DFT results

compound	symmetry	case	theory	remark	result	measured
indium(II) sulfide (InS)	Pnnm	-	DFT-LDA	doubtful: it relaxed to a cell whose proportions differ from the given one's by over 8%	volume 22.2 Å^3/atom	volume 23.29 Å³/atom (diffraction)
TiPb₂F₈	C2/m	-	HSE06+BSE	-	ground-state direct-exciton binding energy 1.189 eV; optical gap (lowest bright exciton) 3.285 eV; real part of the complex refractive index at 589 nm with excitonic effects 1.879	-
strontium hexafluorogermanate (SrGeF₆)	Fm3̄m	-	r²SCAN	-	computed bandgap 7.29 eV	-
AlGa₄ScSb₆	P3m1	-	GGA-PBEsol	-	harmonic mean of the directional hole effective masses 0.141 m_0	-
AgCuCaBa	Amm2	on the lattice of BaCaAuAg	r²SCAN	-	electron-phonon resistivity at 300 K 29.1 uOhm cm	-
Sn2Si2CGe3	Amm2	at 4 GPa	r²SCAN	-	softest optical mode frequency at q = 0 (negative if unstable) 44.94 cm-1	-
NiTiAs	P6₃/mmc	on the lattice of HfNiAs	r²SCAN	without LO-TO splitting	highest optical phonon frequency at Γ 336 cm-1	-
Al₂Se₂Te	I4₁md	-4.5% uniaxial strain along [100]	GGA-PBEsol	-	E_strain 9.833 meV per atom; σ_uniaxial (tensile > 0) -2.577 GPa	-
ordered In₀.₆Al₀.₄P₀.₆Sb₀.₄	R3m	-	GGA-PBEsol	-	volume 26.8 Å^3/atom	-
VCl2	C2/m	+4.5% shear strain between [010] and [001]	HISS	-	maximum site-projected spin moment 2.634 Bohr magnetons	-
selenium oxydifluoride (SeOF₂)	Pca2₁	-	HSE06+D3(BJ)	-	computed smallest valence-to-conduction band gap at the same k-point 5.686 eV	-
LaAcK₂Se₄	P2/m	-	r²SCAN	without LO-TO splitting	highest optical phonon frequency at Γ 160 cm-1	-
VTa₅	Cmmm	+1.5% biaxial strain in the (010) plane	MS-PBEl	-	density of states within about 0.2 eV of the Fermi energy 1.478 states/eV per atom	-
TiZrN₂O	C2/m	-	HSE	-	computed bandgap 1.56 eV	-
Al₂YN₃	Cmc2₁	-	GGA-PBEsol	-	volume 12.4 Å^3/atom	-
ThCa₂Te₃S	Amm2	-	GGA-PBEsol	doubtful	harmonic mean of the directional hole effective masses 1.507 m_0	-
Ti₂SnPb₃O₉	P4mm	-	GGA-PBEsol	doubtful: two programs disagree under PBEsol	computed smallest valence-to-conduction band gap at the same k-point 2.276 eV	-
Cr7Ge	Pm-3	+1% biaxial strain in the (001) plane, other dimensions held	r²SCAN	-	density of states within about 0.2 eV of the Fermi energy 0.771 states/eV per atom; E_strain 4.492 meV per atom; avg. in-plane stress (+ = tension) 5.981 GPa	-
Zn₂MgSSe₂	P3m1	-	HSE	-	computed smallest valence-to-conduction band gap at the same k-point 1.500 eV	-
MnIrCu2	I4/mmm	-	SevenNet-0 (machine-learned potential)	-	formation enthalpy 0.01 eV per atom	-
Ba6InGaO10	I-42m	+1.5% biaxial strain in the (001) plane	HSE	-	computed bandgap 0.00 eV	-
RuCuSn	P4/nmm	-	GGA-PBEsol	-	elastic stiffness coefficient c33 243.2 GPa; elastic stiffness coefficient c44 73.19 GPa; ν_VRH 0.368	-
PtRhO₂	R3̄m	-	PBEsol+DMFT	-	highest long-lived on-site d-electron moment in the paramagnetic (PM) phase 0.017 Bohr magnetons; maximum instantaneous local moment of a d shell 1.029 Bohr magnetons; quasiparticle mass renormalization 1.002	-
Al₂CaSe₄	Cccm	-	GGA-PBEsol	-	softest optical mode frequency at q = 0 (negative if unstable) 46.91 cm-1	-